Computed values

- cubic trigermanium tetranitride (space group I-43d, #220), neutral germanium self-interstitial, supercell of 28 atoms: revPBE calculated largest Eg near the Fermi energy 0.867 eV, calculated energy of the lowest unoccupied state relative to the highest occupied state 0.867 eV
- trigonal Ge7Si5 (space group P3m1, #156), indium-for-silicon substitution (site 1 of 5), 1 of 15 replaced: DFT (r2SCAN) calculated largest Eg near the Fermi energy 0.554 eV, calculated energy of the lowest unoccupied state relative to the highest occupied state 0.000 eV
- SnPtS3Se (space group Ima2): DFT-PBE calculated largest Eg near the Fermi energy 0.484 eV, calculated energy of the lowest unoccupied state relative to the highest occupied state 0.484 eV
- 4H-carborundum (space group P63mc, #186), boron-for-silicon substitution (site 1 of 2), 1 of 16 replaced: DFT-PBE calculated largest Eg near the Fermi energy 2.055 eV, calculated energy of the lowest unoccupied state relative to the highest occupied state 0.000 eV [experimental value: undoped SiC (4H, P63mc): band gap 3.26 eV (300 K)]
- HfZr2TiO8 (space group Cm), neutral O vacancy (site 7 of 8), 36-atom cell: hybrid DFT (HSE06) calculated largest Eg near the Fermi energy 3.367 eV, calculated energy of the lowest unoccupied state relative to the highest occupied state 1.110 eV
- Cd3Hg2S5 (space group R3m), neutral Cd vacancy (site 3 of 3), 30-atom cell: DFT (LDA) (remark: doubtful) calculated largest Eg near the Fermi energy 0.204 eV
- tetragonal InPS4 (space group I-4, #82): r2SCAN+D3(BJ)-ATM calculated largest Eg near the Fermi energy 2.853 eV, calculated energy of the lowest unoccupied state relative to the highest occupied state 2.853 eV [experimental value: band gap 3.44 eV]
- trigonal BaO3Sr2 (space group P-3m1, #164): hybrid DFT (HSE06) calculated largest Eg near the Fermi energy 4.135 eV, calculated energy of the lowest unoccupied state relative to the highest occupied state 4.135 eV
- orthorhombic dicadmium stannate (space group Pbam, #55): vdW-DF-cx calculated largest Eg near the Fermi energy 0.292 eV, calculated energy of the lowest unoccupied state relative to the highest occupied state 0.292 eV
- trigonal SSeSn (space group P-3m1, #164): hybrid DFT (HSE06) calculated largest Eg near the Fermi energy 1.487 eV, calculated energy of the lowest unoccupied state relative to the highest occupied state 1.487 eV [experimental value: SSeSn (alloy, P-3m1): band gap 1.59 eV (nanostructure, diffuse reflectance)]
- WSSe, neutral S vacancy in a sheet, 36-atom cell: rSCAN calculated largest Eg near the Fermi energy 1.433 eV, calculated energy of the lowest unoccupied state relative to the highest occupied state 1.433 eV
- orthorhombic HfO8Zr3 (space group Amm2, #38): DFT-PBE calculated largest Eg near the Fermi energy 4.118 eV, calculated energy of the lowest unoccupied state relative to the highest occupied state 4.118 eV
- tetragonal BST 50/50 (space group P4mm, #99): DFT-PBEsol calculated largest Eg near the Fermi energy 1.836 eV, calculated energy of the lowest unoccupied state relative to the highest occupied state 1.836 eV [experimental value: Ba0.5Sr0.5TiO3 (alloy, Pm-3m): optical gap 3.05 eV (film, spin-coated at 5500 rpm on Si, annealed at 850 C, Tauc plot from reflectance)]
- spinel CdGa2O4 (space group Fd-3m), neutral Cd vacancy, 28-atom cell: PBE+D3(BJ) calculated largest Eg near the Fermi energy 1.619 eV, calculated energy of the lowest unoccupied state relative to the highest occupied state 0.000 eV [experimental value: undoped CdGa2O4 (Fd-3m): band gap 3.5 eV (powder, diffuse reflectance)]
- hexagonal MoTe4W (space group P-6m2, #187), -1.6% biaxial strain in the (0001) plane: DFT-PBE calculated largest Eg near the Fermi energy 0.667 eV, calculated energy of the lowest unoccupied state relative to the highest occupied state 0.667 eV
- GeSn3O8 (space group Immm), P substituting for O (site 3 of 3), 1 in 16: DFT (r2SCAN) calculated largest Eg near the Fermi energy 0.745 eV, calculated energy of the lowest unoccupied state relative to the highest occupied state 0.745 eV
- WMoSe3Te (space group P3m1), neutral Se vacancy (site 6 of 6), 36-atom cell: DFT-PBE calculated largest Eg near the Fermi energy 0.324 eV, calculated energy of the lowest unoccupied state relative to the highest occupied state 0.324 eV
- trigonal GaInSe2 (space group P3m1, #156), neutral vacant selenium site (site 1 of 6), supercell of 36 atoms: r2SCAN+D3(BJ) calculated largest Eg near the Fermi energy 0.453 eV, calculated energy of the lowest unoccupied state relative to the highest occupied state 0.453 eV
- orthorhombic CO4Si (space group C2221, #20), nitrogen-for-oxygen substitution (site 1 of 2), 12.5% N-doped: HSE06@PBE calculated largest Eg near the Fermi energy 4.530 eV, calculated energy of the lowest unoccupied state relative to the highest occupied state 2.887 eV, net spin magnetic moment per cell 1 Bohr magnetons, max. atomic spin moment ms 0.295 Bohr magnetons
- PbWO4 (space group C2/c): hybrid DFT (HSE06) calculated largest Eg near the Fermi energy 4.181 eV, calculated energy of the lowest unoccupied state relative to the highest occupied state 4.181 eV [experimental value: PbWO4 (I41/a): optical gap 4.3 eV (exciton peak from polarized reflectivity)]
- cubic Ge3Mg8Si (space group Pm-3m, #221), neutral vacant magnesium site, supercell of 24 atoms: DFT-PBE calculated largest Eg near the Fermi energy 0.216 eV, calculated energy of the lowest unoccupied state relative to the highest occupied state 0.000 eV
- triclinic AlGaO3 (space group P-1, #2): DFT (r2SCAN) calculated largest Eg near the Fermi energy 3.974 eV, calculated energy of the lowest unoccupied state relative to the highest occupied state 3.974 eV [experimental value: AlGaO3 (alloy, R-3c): band gap 6.45 eV (film, XPS energy-loss onset)]
- rhombohedral indium gallium zinc oxide (space group R3m, #160): HSE06@PBE calculated largest Eg near the Fermi energy 2.861 eV, calculated energy of the lowest unoccupied state relative to the highest occupied state 2.861 eV [experimental value: InGaZnO4 (R-3m): band gap 3.27 eV (powder, optical gap)]
- monoclinic Al3B2GaN6 (space group Cm, #8), neutral gallium-on-boron antisite (site 1 of 2), supercell of 36 atoms: DFT-PBEsol calculated largest Eg near the Fermi energy 3.798 eV, calculated energy of the lowest unoccupied state relative to the highest occupied state 3.798 eV